Sr2ZnN2 (I4/mmm), zinc-site aluminum, site fraction 1/5
functional: PBE
remark: doubtful: it includes the strain energy of another functional's geometry
substitution energy: -0.40 eV

cubic dilithium sulfide, (111) surface, film thickness 13.1 Å
functional: LDA
CBM depth below vacuum: 1.36 eV

ordered In0.5Ga0.5Sb (P3m1), (11-20) surface, film thickness 6.7 Å
functional: AM05
remark: doubtful: it includes the strain energy of another functional's geometry
surface energy γ: 0.38 J/m²

Zr2Pt3S2Se8 (P-3m1), sulfur-site chlorine, site fraction 1/6
functional: MACE-MPA-0 (machine-learned potential)
remark: doubtful: it includes the strain energy of another functional's geometry
substitution energy: -0.40 eV

Ta3Nb2VC3 (P3m1), Hf substituting for Nb (site 1 of 2), 1 in 8
functional: PBE
remark: doubtful: it includes the strain energy of another functional's geometry
substitution energy: -0.05 eV

CaF2-type nickel disilicide, (111) surface, film thickness 9.4 Å
functional: AM05
work function: 4.49 eV
measured: NiSi2 (Fm-3m): work function 5.03 eV

GeSSe (P3m1), neutral antisite sulfur on the selenium sublattice (site 1 of 2), relative to the pure elements, supercell of 24 atoms
functional: LDA
remark: doubtful: it includes the strain energy of another functional's geometry
defect formation energy: -0.33 eV

NbSiC2, (11-20) slab, ~8 Å thick, outermost Nb replaced by W
functional: optB88-vdW
density of states at the Fermi level: 0.364 states/eV per atom

V3CrO8 (Cmmm), Ta substituting for V (site 2 of 2), 1 in 6
functional: PBEsol
unit-cell edge length a: 6.415 Å
b: 6.428 Å
c lattice constant: 5.729 Å
average of the 6 shortest interatomic distances from the doping site: 1.971 Å
relative change in volume per atom: 2.996 %

zinc-blende SiGe (F-43m)
functional: r²SCAN
GH: 64.37 GPa
isotropic Young's modulus in the Voigt–Reuss–Hill (VRH) scheme: 154.2 GPa
c11: 150.0 GPa
c12: 52.31 GPa
c44: 77.46 GPa
Voigt-Reuss-Hill Poisson ratio ν_VRH: 0.197

Cs2Au2I5Cl (I4mm)
functional: PBE
hole eff. mass (directional harmonic avg.): 0.248 m_0
formation energy referenced to the I4/mmm phases of CsAuCl3 and CsAuI3: 0.879 meV/atom

TiTaW2Mo4 (R-3m), titanium-site manganese, site fraction 1/4
functional: LDA
remark: doubtful
substitution energy: 1.27 eV

indium monophosphide, (110) slab, ~8 Å thick, outermost P replaced by As
functional: PBE+D4
ionization potential: 4.91 eV

WMoSe4 (C2/m)
functional: PBE
theoretical largest gap near EF: 0.818 eV
theoretical E_LUMO − E_HOMO: 0.818 eV
measured: Mo0.5W0.5Se2 (monolayer, P63/mmc): optical gap 1.57 eV (monolayer, 300 K, photoluminescence)

PbSnSe2 (P4/nmm), (100) surface, film thickness 6.5 Å
functional: PBE
average nearest-neighbor distance: 2.738 Å
slab thickness d between the centres of the outermost atoms: 4.244 Å
minimum interatomic distance: 2.567 Å

BaPCl (Cc), chlorine-site sulfur, 12.5% S-doped, at a (001) biaxial strain of -3% (ordered structure's axes)
functional: PBE
highest spin magnetic moment among all atomic sites: 0.262 Bohr magnetons

Y2HfB6 (R-3m)
functional: rev-vdW-DF2
DOS within ~0.4 eV of EF: 0.267 states/eV per atom
formation energy referenced to the P6/mmm phases of YB2 and HfB2: 31.99 meV/atom

δ3-molybdenum mononitride, neutral carbon interstitial defect, 32-atom host supercell, N-rich regime
functional: SevenNet-0 (machine-learned potential)
defect formation energy: 3.51 eV

wurtzite cadmium(II) telluride, (11-20) surface, film thickness 11.5 Å
functional: SCAN
CBM depth below vacuum: 3.74 eV
measured: CdTe (F-43m): electron affinity 4.28 eV

ZrSi2 (Cmcm), (001) surface, 7.4 Å film
functional: PBE
DOS within ~0.2 eV of EF: 0.403 states/eV per atom

romarchite (tin(II) oxide), two-dimensional (2D) nanosheet, 3 layers thick
functional: LDA
ionization potential: 4.43 eV
measured: SnO (P4/nmm): ionisation energy 4.65 eV (film, p-type, measured in air, photoelectron spectroscopy in air)

ZnCdRh4O8 (F-43m)
functional: r²SCAN
formation energy referenced to the Fd-3m phases of ZnRh2O4 and CdRh2O4: 14.4 meV/atom

SiGe3S4Se4 (P1)
functional: LDA
unit-cell edge length a: 6.041 Å
b: 6.062 Å
c lattice constant: 7.807 Å

WMoSTe3 (P3m1), neutral antisite sulfur on the tungsten sublattice, relative to the pure elements, supercell of 24 atoms
functional: r2SCAN+rVV10
defect formation energy: 4.23 eV